Computed values

Within r²SCAN, Cd5Cu (space group Cmmm) is found to have a lattice constant a of 4.290 Å, a b-axis lattice constant of 12.70 Å, a c of 4.319 Å, a theoretical density of 8.832 g/cm³, a mean NN distance of 2.949 Å and a shortest Cu nearest-neighbour distance of 2.950 Å.
Within r²SCAN, Hf3Cu4SiGe (space group P-6) is found to have a lattice constant a of 6.293 Å, a c of 3.969 Å, a theoretical density of 10.86 g/cm³ and a mean NN distance of 2.483 Å.
Zr6Si2BC (space group C2/m) was studied in r²SCAN, where its lattice constant a equals 11.14 Å, its b-axis lattice constant equals 3.545 Å, its c equals 8.953 Å, its theoretical density equals 5.883 g/cm³, its mean NN distance equals 2.427 Å and its β (conventional cell) equals 90.17 °.
Within PBEsol, Ti2IrCo (space group R-3m) is found to have a lattice constant a of 4.275 Å, a c of 10.47 Å, a theoretical density of 10.42 g/cm³ and a mean NN distance of 2.617 Å.
V5Ge3 (space group P63/mcm) (-2% uniaxial strain along [1-100]) was studied in r²SCAN (remark: doubtful), where its lattice constant a equals 7.170 Å, its c equals 4.953 Å, its theoretical density equals 7.018 g/cm³, its mean NN distance equals 2.465 Å, its shortest Ge nearest-neighbour distance equals 2.446 Å and its maximum first-shell Ge–neighbour separation r_max equals 2.974 Å. When unstrained V5Ge3 (D8_8 type, P63/mcm) is measured, a = 7.273, c = 4.958 Å (hot-pressed specimen with 40 at-% Ge, X-ray diffraction).
Ba3Al2GeSi (space group Imm2) was studied in r²SCAN, where its lattice constant a equals 4.323 Å, its b-axis lattice constant equals 5.151 Å, its c equals 19.99 Å, its theoretical density equals 4.227 g/cm³ and its mean NN distance equals 2.981 Å.
orthorhombic BeSiN2 (ε_biax = +0.75% in the (001) plane) was studied in HSE06, where its lattice constant a equals 4.999 Å, its b-axis lattice constant equals 5.771 Å, its c equals 4.649 Å, its theoretical density equals 3.225 g/cm³, its mean NN distance equals 1.746 Å and its shortest Si nearest-neighbour distance equals 1.738 Å. When BeSiN2 (Pna21) is measured, a = 4.977, b = 5.747, c = 4.674 Å (diffraction, on the paper's own axes). When unstrained BeSiN2 (Pna21) is measured, the density is 3.24 g/cm³ (298 K, X-ray).
WCrFe (space group Imma) was studied in r²SCAN, where its lattice constant a equals 4.613 Å, its b-axis lattice constant equals 4.846 Å, its c equals 6.593 Å, its theoretical density equals 13.14 g/cm³ and its mean NN distance equals 2.455 Å.
Within r²SCAN, HfZr2Mg3 (space group I4/mmm) (-2% biaxial strain in the (110) plane) is found to have a lattice constant a of 4.980 Å, a c of 20.64 Å, a theoretical density of 5.636 g/cm³, a mean NN distance of 3.016 Å, a shortest Mg nearest-neighbour distance of 3.012 Å and a maximum first-shell Mg–neighbour separation r_max of 3.035 Å.
TiWO5 (space group Amm2) (ε_biax = -3% in the (010) plane) was studied in r²SCAN, where its lattice constant a equals 3.649 Å, its b-axis lattice constant equals 3.864 Å, its c equals 12.34 Å, its theoretical density equals 5.950 g/cm³, its mean NN distance equals 1.861 Å and its shortest Ti nearest-neighbour distance equals 1.831 Å.
ZrSnS2Te2 (space group P-3m1) was studied in r²SCAN+rVV10, where its lattice constant a equals 3.870 Å, its c equals 12.85 Å, its theoretical density equals 5.273 g/cm³ and its mean NN distance equals 2.755 Å.
Within HSE06+D3, C7H4F2Se (space group P21/m) (P = 1 GPa) is found to have a lattice constant a of 4.042 Å, a b-axis lattice constant of 12.47 Å, a c of 7.044 Å, a theoretical density of 1.927 g/cm³, a mean NN distance of 1.233 Å and a shortest Se nearest-neighbour distance of 1.813 Å.
Sr2Fe2O5 (space group Pbcm) (+0.8% axial strain in the [010] direction) was studied in r²SCAN, where its lattice constant a equals 5.432 Å, its b-axis lattice constant equals 11.26 Å, its c equals 15.92 Å, its theoretical density equals 5.005 g/cm³, its mean NN distance equals 2.029 Å and its shortest O nearest-neighbour distance equals 1.866 Å. When Sr2Fe2O5 (Pbcm) is measured, a = 5.551 Å (single crystal, 295 K, single-crystal synchrotron X-ray diffraction, on the paper's own axes).
Pt2S3 (space group R-3m) (at 4.5 GPa) was studied in r²SCAN+D3(BJ), where its lattice constant a equals 3.550 Å, its c equals 45.67 Å, its theoretical density equals 9.720 g/cm³, its mean NN distance equals 2.343 Å, its shortest S nearest-neighbour distance equals 2.295 Å and its maximum first-shell S–neighbour separation r_max equals 2.382 Å.
Within r²SCAN+D3(BJ), ReF6 (space group R-3) (at 1 GPa) is found to have a lattice constant a of 4.906 Å, a c of 13.20 Å, a theoretical density of 5.434 g/cm³, a mean NN distance of 1.836 Å, a shortest Re nearest-neighbour distance of 1.836 Å and a maximum first-shell Re–neighbour separation r_max of 1.836 Å. In experiments on ReF6 (cubic, Im-3m) at ambient pressure, the density is 4.06 g/cm³ (solid, not liquid).
Within PBEsol, B2 CoFe (space group Pm-3m) is found to have a lattice constant a of 2.810 Å, a theoretical density of 8.591 g/cm³ and a mean NN distance of 2.433 Å. When it is measured, a = 2.855 Å (CsCl type (B2)) and the density is 8.2 g/cm³ (wairauite).
Within r²SCAN, Ta4VPd (space group Amm2) (+1% uniaxial strain along [100]) is found to have a lattice constant a of 3.280 Å, a b-axis lattice constant of 4.638 Å, a c of 13.21 Å, a theoretical density of 14.56 g/cm³, a mean NN distance of 2.710 Å and a shortest Ta nearest-neighbour distance of 2.646 Å.
Within r²SCAN, V2Pt3 (space group Immm) (ε_biax = -1.5% in the (100) plane) is found to have a lattice constant a of 2.735 Å, a b-axis lattice constant of 3.768 Å, a c of 13.62 Å, a theoretical density of 16.26 g/cm³, a mean NN distance of 2.642 Å and a shortest Pt nearest-neighbour distance of 2.638 Å.
Cs2AuH5 (space group I4mm) (-2% biaxial strain in the (001) plane) was studied in HSE06, where its lattice constant a equals 6.190 Å, its c equals 9.640 Å, its theoretical density equals 4.207 g/cm³, its mean NN distance equals 2.044 Å, its shortest Cs nearest-neighbour distance equals 3.116 Å and its maximum first-shell Cs–neighbour separation r_max equals 3.340 Å.
PdNb2S6 (space group C2/m) (P = 0.5 GPa) was studied in r²SCAN+D3(BJ), where its lattice constant a equals 11.69 Å, its b-axis lattice constant equals 3.270 Å, its c equals 9.894 Å, its theoretical density equals 4.700 g/cm³, its mean NN distance equals 2.397 Å and its shortest S nearest-neighbour distance equals 2.325 Å.
Within HSE06, Cu2ZnSiS2Se2 (space group Fmm2) is found to have a lattice constant a of 7.556 Å, a b-axis lattice constant of 7.692 Å, a c of 10.90 Å, a theoretical density of 4.641 g/cm³, a mean NN distance of 2.254 Å and a shortest Zn nearest-neighbour distance of 2.405 Å.
Within PBEsol, Co2Ag3Al3 (space group P4/mmm) is found to have a lattice constant a of 3.017 Å, a c of 12.31 Å, a theoretical density of 7.740 g/cm³, a mean NN distance of 2.543 Å, a shortest Al nearest-neighbour distance of 2.391 Å and a maximum first-shell Al–neighbour separation r_max of 3.299 Å.
Within r²SCAN, SnS (space group P63/mmc) is found to have a lattice constant a of 3.973 Å, a c of 7.284 Å, a theoretical density of 5.028 g/cm³ and a mean NN distance of 2.929 Å. As measured, SnS (Pnma) has a density of 5.08 g/cm³ (288 to 298 K).
Ta2Co (space group I4/mcm) (+0.8% axial strain in the [001] direction) was studied in r²SCAN, where its lattice constant a equals 6.071 Å, its c equals 5.009 Å, its theoretical density equals 15.14 g/cm³, its mean NN distance equals 2.567 Å, its shortest Ta nearest-neighbour distance equals 2.598 Å and its maximum first-shell Ta–neighbour separation r_max equals 3.220 Å. Experimentally, unstrained Ta2Co (I4/mcm) has a = 6.116, c = 4.969 Å (diffraction).
Within r²SCAN, Ni3AgCuGa3 (space group Pmm2) (P = 8 GPa) is found to have a lattice constant a of 2.685 Å, a b-axis lattice constant of 7.239 Å, a c of 5.088 Å, a theoretical density of 9.348 g/cm³, a mean NN distance of 2.427 Å and a shortest Cu nearest-neighbour distance of 2.490 Å.
CoAuInSb (space group Pmn21) was studied in r²SCAN, where its lattice constant a equals 4.044 Å, its b-axis lattice constant equals 5.301 Å, its c equals 7.363 Å, its theoretical density equals 10.36 g/cm³ and its mean NN distance equals 2.613 Å.
Within r²SCAN, Ag2HgSnSTe3 (space group Cm) (ε_biax = +0.8% in the (010) plane) is found to have a lattice constant a of 8.891 Å, a b-axis lattice constant of 8.937 Å, a c of 7.739 Å, a theoretical density of 6.235 g/cm³, a mean NN distance of 2.640 Å and a shortest S nearest-neighbour distance of 2.446 Å.
C6H5ClN2 (space group P-1) was studied in r²SCAN+D3(BJ), where its lattice constant a equals 6.358 Å, its b-axis lattice constant equals 7.324 Å, its c equals 8.116 Å, its theoretical density equals 1.475 g/cm³, its mean NN distance equals 1.171 Å and its shortest N nearest-neighbour distance equals 1.068 Å. Experimentally, it has a = 6.617, b = 7.655, c = 8.35 Å (single crystal, 123 K, single-crystal X-ray diffraction, on the paper's own axes).
Within r²SCAN+D3(BJ), NbW3Se6Te2 (space group P-6m2) (-0.8% axial strain in the [1-100] direction) is found to have a lattice constant a of 3.339 Å, a c of 27.00 Å, a theoretical density of 8.683 g/cm³, a mean NN distance of 2.593 Å, a shortest Se nearest-neighbour distance of 2.534 Å and a maximum first-shell Se–neighbour separation r_max of 2.545 Å.
1T-ZrTe2 (space group P-3m1) (+0.8% axial strain in the [1-100] direction) was studied in r²SCAN+D3(BJ), where its lattice constant a equals 4.005 Å, its c equals 6.692 Å, its theoretical density equals 6.216 g/cm³, its mean NN distance equals 2.903 Å, its shortest Zr nearest-neighbour distance equals 2.903 Å and its maximum first-shell Zr–neighbour separation r_max equals 2.908 Å. When unstrained ZrTe2 (P-3m1) is measured, the density is 6.38 g/cm³. When unstrained ZrTe2 (octahedral, P-3m1) is measured, a = 3.95, c = 6.63 Å (metal-rich sample).
MnFeCo3Ni3 (space group P4mm) was studied in PBEsol, where its lattice constant a equals 3.485 Å, its c equals 6.957 Å, its theoretical density equals 9.112 g/cm³, its mean NN distance equals 2.447 Å, its shortest Mn nearest-neighbour distance equals 2.460 Å and its maximum first-shell Mn–neighbour separation r_max equals 2.478 Å.
SmMn4Cu3O12 (space group Im-3) was studied in PBE+U, where its lattice constant a equals 7.441 Å.